First-principles data

Compound  Space group  Theory  Volume per atom [Å³ per atom]  measured
cubic GeTe  #225  MACE-MPA-0 (machine-learned potential)  27  volume = 27.16 Å³/atom (diffraction)
Ba2ZrSnO6  #225  PBEsol  14  -
3R-MoS2  #160  PBE+D3(BJ)  17  volume = 17.73 Å³/atom (diffraction)
Y4O4Br3Cl  #107  SevenNet-0 (machine-learned potential)  23  -
BaCaH4Ge2O8  I-4  r2SCAN  12  -
In3GaTe4  #121  PBEsol  30  -
GaAlSb2  R3m  PBE  30  -
TiO2  #62  PBEsol  17  TiO2 (P42/mnm): volume = 10.41 Å³/atom (diffraction)
VGaSb  #151  PBEsol  17  -
Al3GaP2As2  #160  PET-OMat-S (machine-learned potential)  22  -
BaAu5  #191  PET-OMat-S (machine-learned potential)  23  volume = 21.23 Å³/atom (diffraction)
TiP-type HfP  P63/mmc  r2SCAN+D3(BJ)  18  -
Cd4SSeTe2  #8  PBEsol  30  -
rhombohedral Bi2Se3  #166  PBE+D4  28  volume = 28.38 Å³/atom (diffraction)
In2GaP3  #119  PBEsol  24  -
InGaAsSb  #160  PET-OMAD-S (machine-learned potential)  29  -